DFT results

Q: What does r²SCAN give for Mg₃ZnTe₄ (space group #121)?
A: The static permittivity is 8.0.

Q: What does r²SCAN+rVV10 give for sodium tantalate (space group #161)?
A: The static permittivity is 91.8.
In the lab, NaTaO3 (Pnma) shows a static permittivity of 113.8 (polycrystal, microwave measurement at 3.52 GHz).

Task: estimate the r²SCAN+D4 result for Ga₃AsO₆ (space group #6).
Answer: static permittivity 11.4

Task: estimate the r²SCAN result for NaH₃F₄ (space group #155).
Answer: static permittivity 3.9

Task: estimate the r²SCAN result for CaGeTe₂ (space group #166).
Answer: static permittivity 95.2

Task: estimate the r²SCAN result for SrVO2N (space group P4mm).
Answer: static permittivity 63.8

Q: What does r²SCAN+D4 give for YSeCl (space group #11)?
A: The static permittivity is 8.5.

Task: estimate the r²SCAN result for NaAlF4 (space group P21/c).
Answer: static permittivity 6.5

Q: What does r²SCAN+rVV10 give for KYTe2 (space group R-3m)?
A: The static permittivity is 11.4.

Q: What does r²SCAN give for Rb2Li3GaO4 (space group Ibam)?
A: The static permittivity is 10.6.

Q: What does r²SCAN give for K₂NbSbO₆ (space group #139)?
A: The static permittivity is 32.5.

Q: What does r²SCAN+rVV10 give for lanthanum oxybromide (space group #129)?
A: The static permittivity is 14.2.
In experiments on LaOBr (tetragonal layered, P4/nmm), the static permittivity is 9 (nanostructure, along c, 300 K, Dirac point shift in dual-gated graphene field-effect devices).